palladium mercury phosphide (Pd20Hg3P6) (space group Fm-3m, No. 225), (111) slab, slab: large / RPBE / RPBE adsorption energy of H -0.06 eV / RPBE adsorption energy of S -0.42 eV / difference in energy of adsorption (H minus S) at the GGA-RPBE level 0.36 eV
MnGeN2 (space group Pna21) / r2SCANh / volume 11.8 Å³ per atom
dysprosium silver oxide (DyAgO2) (space group R-3m, No. 166) / DFT (r2SCAN) / bulk modulus B 119 GPa
Zn2SiTe4 (space group I-42m, No. 121) / G₀W₀@r2SCAN / calculated fundamental band gap from G₀W₀ 2.33 eV
barium nickel germanide (Ba2Ni5Ge4) (space group C2/m, No. 12), (001) slab / RPBE / OH adsorption energy (RPBE) -1.16 eV
Mg3UN4 (space group P2/c) / DFT (r2SCAN) / magnetic moment per atom 0.00 μ_B/atom
half-Heusler YPtSb / QSGW with the vertex / bandgap Eg (QSGW + vertex) 0.72 eV / lowest direct QP bandgap (QSGW incl. vertex correction) 0.72 eV [measured: band gap = 0.16 eV (high-temperature resistivity)]
WSi8As7S8 (space group P1, No. 1) / r2SCAN+rVV10 / largest atomic magnetic moment 1.55 μB / μ_0M_s 0.00 T / ferromagnetic stabilization energy relative to the lowest competing magnetic order -16 meV per magnetic atom
ZnIn2GeN4 (space group I-42m) / G₀W₀@r2SCAN / calculated fundamental band gap from G₀W₀ 1.52 eV
In3AlAs4 (space group P-43m), (100) surface / DFT (r2SCAN) / CH4 adsorption energy ΔE_ads in the molecular state from r2SCAN -0.07 eV
MnVO3-II, neutral vanadium vacancy (Vac(V)) / r2SCAN+U / vacancy-induced Δμ_tot 1 μB
holmium rhodium antimonide (Ho6RhSb2) (space group P-62m, No. 189), neutral Sb vacancy (V(Sb)), Sb-rich / r2SCAN+rVV10 / E_form 4.38 eV
hafnium zirconium nitride (Hf3Zr2N4) (space group C2/m, No. 12) / DFT (PBEsol) / mass density 11.12 g/cm3 / decomposition energy ΔEd (compound minus competing phases) 20 meV atom⁻¹ / DOS at the Fermi level 0.39 per eV per atom
molybdenum ruthenium oxide (Mo8Ru56O) (space group P3m1, No. 156), no spin / DFT (r2SCAN) / mass density 12.03 g/cm3 / cohesive energy 6.18 eV/atom / DOS at the Fermi level 0.682 per eV per atom
calcium zinc oxide (Ca5ZnO6) (space group C2/m, No. 12), (131) slab / the study of adsorption in HSE06 (starting from r2SCAN's structures) / F adsorption energy (HSE06) 0.86 eV
Cd4ZnTe5 (space group R3m), (01-120) surface / HSE06, as a correction to r2SCAN+rVV10 / IP (HSE06) 5.66 eV / HSE06 electron affinity 4.08 eV
InSiTe3 (space group R-3) / r2SCAN+rVV10 / shear elastic modulus 15 GPa / Young's modulus 39 GPa
CrB-type YCo, (010) slab / DFT (r2SCAN) (remark: on (010), O next to Y, H to Co and Y) / DFT-r2SCAN energy of side-by-side H2O dissociation products -2.90 eV
La4Te3S (space group R-3m), (01-18) surface / RPBE / RPBE adsorption energy of H -0.23 eV / OH adsorption energy (RPBE) -1.50 eV / E_ads(H) − E_ads(OH) (RPBE) 1.27 eV
SrAu11Ga (space group C2/m), (110) surface / DFT (r2SCAN) (remark: on the SrAu3 side of (110), O next to Au and Sr, H to Au) / DFT-r2SCAN energy of side-by-side H2O dissociation products -0.31 eV
magnesium silicide (Mg9Si5) (space group P6_3/m, No. 176) / DFT (r2SCAN) / magnetic moment per atom 0.00 μ_B/atom
magnesium nickel manganese oxide (MgNiMn3O8) (space group P6_3mc, No. 186) / r2SCAN+U / heat of formation -1.96 eV/atom
sodium scandium telluride (NaSc3Te4) (space group I4/mmm, No. 139) / r2SCAN+rVV10 / heat of formation -1.32 eV/atom
CrSi2-type TaGe2, (10-11) slab / DFT (PBEsol) / E_vac − EF 4.52 eV